Computed values

compound & symmetry & system & method & remark & volume [Å³/atom] & measured \\
\hline
YFeTe3 & Pm-3m, #221 & - & PET-OMat-S (machine-learned potential) & - & 27 & - \\
BeGeS3 & R3m, #160 & -2.4% (0001) biaxial strain & PBE+D3(BJ) & - & 18 & - \\
2H-WTe2 & P63/mmc & - & rVV10 & - & 27 & - \\
zinc-blende NbN & F-43m & - & PET-MAD-S 1.6 (machine-learned potential) & - & 13 & NbN (Fm-3m): volume 10.57 Å³/atom (diffraction) \\
ordered Cs2Zn0.5Hg0.5Cl4 & Pm, #6 & - & DFT-r2SCAN & - & 35 & - \\
In3AsSb2 & Imm2 & +2.25% biaxial strain in the (001) plane & PET-OMAD-S (machine-learned potential) & - & 33 & - \\
TaGe & F-43m, #216 & - & DFT-PBEsol & - & 24 & - \\
GeTi3O8 & R3m, #160 & +3.6% (0001) biaxial strain & DFT-PBEsol & - & 24 & - \\
Ga2NP & P3m1 & - & AM05 & - & 16 & - \\
NaAlNBr & R3m & at 2 GPa & PET-MAD-S 1.6 (machine-learned potential) & - & 22 & - \\
Fe3CoPd3Ni5 & Pmm2, #25 & - & optB86b-vdW & - & 12 & - \\
CuSnO3 & R32 & - & SevenNet-l3i5 (machine-learned potential) & - & 12 & - \\
indium phosphide (InP) & - & - & PW91 & - & 27 & volume 25.27 Å³/atom (diffraction) \\
Ru3HgC & Pm-3m, #221 & - & PET-OMat-S (machine-learned potential) & - & 14 & - \\
orthorhombic barium titanate & - & -0.8% (001) biaxial strain & rigid-ion Morse (force field) & doubtful & 13 & unstrained BaTiO3 (Amm2): volume 12.85 Å³/atom (diffraction) \\
WO3 & Pm-3m & - & SevenNet-l3i5 (machine-learned potential) & - & 14 & WO3 (P21/c): volume 13.22 Å³/atom (diffraction) \\
HfTa2NbC4 & Cm, #8 & - & DFT-PBEsol & - & 11 & - \\
WSi3C4 & P3m1, #156 & - & DFT-r2SCAN & - & 11 & - \\
ordered LaSc0.5Al0.5N2 & R3m, #160 & - & DFT-PBEsol & - & 14 & - \\
CdAuSb & P4/nmm, #129 & 2 GPa & CHGNet 0.3.0 (machine-learned potential) & - & 25 & - \\
Hf2ZrMoN4 & P3m1, #156 & 2.5 GPa & MACE-MPA-0 (machine-learned potential) & - & 12 & - \\
Sn2Ge5C & P3m1, #156 & - & DFT-PBEsol & - & 23 & - \\
Sr3VIr2O9 & P63/mmc, #194 & - & PBE+U & - & 13 & - \\
Pd4GeSi & C2/m & - & PET-OMat-S (machine-learned potential) & doubtful & 16 & - \\
Ni2AuSn & P4/mmm & - & DFT (LDA) & - & 14 & - \\
Cu2SiO4 & I-42m, #121 & - & PET-OMat-S (machine-learned potential) & - & 12 & - \\
zinc silicon nitride (ZnSiN2) & P3m1, #156 & 3 GPa & DFT (LDA) & - & 10 & - \\
ordered Ge0.125Si0.875 & Pm, #6 & - & MACE-MPA-0 (machine-learned potential) & - & 21 & - \\
Ag3Bi2SbS6 & P-3m1, #164 & - & DFT (LDA) & - & 21 & - \\
rocksalt lanthanum nitride & Fm-3m, #225 & - & DFT-PBE & - & 19 & volume 18.62 Å³/atom (diffraction) \\
Ga3PAs2 & Imm2, #44 & - & GFN1-xTB (tight binding) & - & 23 & - \\
Re3Ga & Cmcm, #63 & 6 GPa & PET-OMat-S (machine-learned potential) & - & 15 & - \\